GGA-PBE predicts that the (110) surface of stishovite (O2Si) (8.9 Å film) has an ionization energy of 7.72 eV. In experiments on O2Si (amorphous), the ionisation energy is 9.4 eV. PBEsol+D3 predicts that the (0001) surface of trigonal Te (P3121) (6.0 Å film) has an ionization energy of 5.65 eV. Experimentally, Te (P3121) has an ionisation energy of 4.9 eV (photoemission threshold). HSE06@PBE predicts that a two-dimensional crystal of 6H-I2Pb (2 layers) has an ionization energy of 6.68 eV. PBE+D3(BJ) gives a two-dimensional crystal of BiS3Sb (#11) (3 layers) an ionization energy of 5.80 eV. GGA-PBE predicts that the (11-20) surface of Ga2SiTe (P3m1) (4.1 Å film) has an ionization energy of 5.22 eV. PBE+D3(BJ) predicts that a two-dimensional crystal of SSeZr (#156) (2 layers) has an ionization energy of 5.74 eV. r²SCAN gives the (11-20) surface of GaAl2As3 (P3m1) (4.0 Å film) an ionization energy of 5.78 eV. PBE0@PBE predicts that a GeN2OSi(100) slab (#4) (9.7 Å film) has an ionization energy of 8.11 eV. RPBE gives the (10-10) surface of TlBiTe2 (R-3m) (7.9 Å film) an ionization energy of 4.25 eV. r²SCAN predicts that the (100) surface of magnesium tantalum niobium oxide (MgTaNbO6) (#113) (9.5 Å film) has an ionization energy of 8.30 eV. GGA-PBEsol predicts that the (110) surface of AlSb (F-43m) (17.4 Å film) has an ionization energy of 4.85 eV. In experiments on the (110) surface of AlSb (F-43m), the ionisation energy is 5.22 eV ((110) face). WC predicts that the (100) surface of potassium gold sulfide (KAuS) (#63) (9.4 Å film) has an ionization energy of 4.18 eV. GGA-PBEsol predicts that the (100) surface of YSc2InN4 (I-4m2) (11.6 Å film) has an ionization energy of 3.77 eV. GGA-PBE predicts that a phenacite-type Ge3N4(0001) slab (4.7 Å film) has an ionization energy of 6.11 eV. GGA-PBE gives the (10-10) surface of wurtzite InAs (P63mc) (15.1 Å film) an ionization energy of 4.84 eV. Experimentally, InAs (F-43m) has an ionisation energy of 5.3 eV (photoemission threshold). TPSS gives a thortveitite-type Cd2O7V2(110) slab (16.6 Å film) an ionization energy of 7.15 eV. DFT-LDA predicts that a two-dimensional crystal of ordered InSe0.5S0.5 (#186) (2 layers) (remark: doubtful) has an ionization energy of 5.80 eV. GGA-PBE gives the (100) surface of titanium platinum silicide (TiPtSi2) (#31) (3.6 Å film) an ionization energy of 3.87 eV. r²SCAN predicts that an Ag2CO3(001) slab (#11) (5.0 Å film) has an ionization energy of 6.01 eV. r2SCAN+rVV10 predicts that a sheet of MgZnI4 (P2/m) (1 layer) has an ionization energy of 6.56 eV. GGA-PBEsol predicts that an ordered Zr0.5Ti0.5O2(100) slab (#31) (5.8 Å film) has an ionization energy of 7.55 eV. LAK gives the (010) surface of GaAl2Sb3 (Imm2) (19.6 Å film) an ionization energy of 4.88 eV. PBEsol+D3 predicts that the (111) surface of α-Sn (Fd-3m) (11.3 Å film, hydrogen-capped) has an ionization energy of 4.42 eV. GGA-PBEsol gives the (11-20) surface of InGaAs2 (P3m1) (8.4 Å film) an ionization energy of 5.16 eV. HSE06@PBE gives the (11-20) surface of sodium indium selenide (NaInSe2) (#166) (7.9 Å film) an ionization energy of 6.02 eV. GGA-PBE predicts that a two-dimensional crystal of PtSSe (#11) (3 layers) has an ionization energy of 4.85 eV. rSCAN gives a two-dimensional crystal of SeTeW (#164) (4 layers) an ionization energy of 4.30 eV. GGA-PBEsol gives an ordered Ga0.5Al0.5Sb(11-20) slab (#156) (4.3 Å film) an ionization energy of 5.23 eV. vdW-DF-cx predicts that a two-dimensional crystal of Ge3Pb5Se8 (remark: doubtful) has an ionization energy of 4.24 eV. HSE06@PBE gives an ordered ZnSe0.5Te0.5(11-20) slab (#156) (8.4 Å film) an ionization energy of 6.07 eV. DFT-LDA predicts that an ordered Ga0.2Al0.8P(100) slab (#44) (5.8 Å film) has an ionization energy of 5.66 eV. r²SCAN gives a two-dimensional crystal of indium iodide (InI) (#63) (2 layers) an ionization energy of 4.90 eV.